| crystal | space group | system | experimental value | functional | remark | net magnetic moment μ [μ_B/atom] |
|---|---|---|---|---|---|---|
| Fe3Ni5 | P4/mmm | at a pressure of 6 GPa | - | LDA | - | 1.31 |
| CuBi2O6 | C2 | - | - | r2SCAN | - | 0.13 |
| MgTaCo4Ga2 | P4/mmm | - | - | PBEsol+SOC | - | 0.14 |
| TiNbCo5Ni | Pmm2 | fixed TiNbCo5Al cell | - | r2SCAN | doubtful | 0.46 |
| NpOI | P4/nmm | - | - | HSE06+D3(BJ) | - | 1.33 |
| HfTa4Fe | C2/m | - | - | PBEsol | - | 0.03 |
| MnIr2Sn4 | R-3m | - | - | PBEsol+SOC | not the ground state | 0.48 |
| FePd4Zn | P4/mmm | - | - | r2SCAN | not the ground state | 0.00 |
| CrCo4Ga3 | P4/mmm | at a pressure of 8 GPa | CoCr0.25Ga0.75 (alloy) at ambient pressure: saturation moment per atom 0.35 μB (0 K, quenched, bulk magnetic measurements) | TASK | - | 0.52 |
| Hf2Ir2Co2ZnIn | P-4m2 | - | - | BLYP | - | 0.14 |
| CrFCl2 | Immm | under biaxial strain of +2% in the (001) plane | - | vdW-DF-C09 | - | 0.75 |
| NbWCo10 | P312 | at a pressure of 3 GPa | - | r2SCAN | - | 1.15 |
| MnFeIr2Co2In2 | P-4m2 | ordered P-4m2 structure with 33% unlike-atom pairs | - | PBEsol | - | 1.16 |
| beta-O | R-3m | +2% biaxial strain in the (0001) plane, other dimensions held | - | r2SCAN+D3(BJ)+SOC | - | 1.00 |
| Pr2Zr2O5S2 | I4/mmm | - | - | PBEsol+SOC | - | 0.36 |
| MnIr4Al5 | P4/mmm | fixed MnCo4Al5 cell | - | PBEsol | - | 0.12 |
| RuCoNiCu2Al5 | Amm2 | -3.6% strain along the [001] axis, no transverse cell relaxation | - | HSE06 | - | 0.07 |
| PbCr2O5 | P21/m | - | - | rMS-RPBEl | not the ground state | 0.00 |
| Tl2MnFCl3 | Immm | - | - | LDA | not the ground state | 0.71 |
| ScTiCu | Cmmm | - | - | HSE06 | doubtful | 0.30 |
| γ-dinickel orthosilicate | - | - | - | mBJ | - | 0.57 |
| Fe3Pt | P4/mmm | - | Fe0.75Pt0.25 (Pm-3m): saturation moment per atom 2.15 μB | WC | - | 2.14 |
| AgFe2SbTe4 | Aem2 | under biaxial strain of -1.2% in the (001) plane | - | PBEsol | - | 0.04 |
| KLuFeCl6 | P312 | - | - | r2SCAN | - | 0.44 |
| WRu | Pm-3m | - | - | HISS | - | 0.80 |
| Np2Ni2In | P4/mbm | uniaxial strain ε = +1.2% along [110] | - | PBEsol+SOC | not the ground state | 1.22 |
| VNb2CN2 | P-3m1 | on the lattice of TaNb2CN2 | - | LDA | - | 0.00 |
| IrCo2Ni8 | C2/m | uniaxial strain ε = -3% along [010] | - | PBEsol | - | 0.77 |
| FeCo2Pt4Ni | P2/m | under biaxial strain of -1% in the (100) plane | - | PBEsol | - | 1.07 |
| Cu2BiMnSe4 | I-42m | fixed Cu2InMnSe4 cell | - | PBEsol | - | 0.50 |
| Sc2MnNi3 | Cmmm | - | - | r2SCAN | - | 0.74 |
| BaMn2Ge2 | I4/mmm | under biaxial strain of +2% in the (001) plane | - | PBEsol | - | 0.84 |